Computed values

Experiment gives unstrained AgPt3 (Pm-3m) a volume of 14.83 Å³/atom (diffraction). According to LAK, L12 AgPt3 (-0.8% uniaxial strain along [001]) has a mean atomic volume of 17 A^3/atom.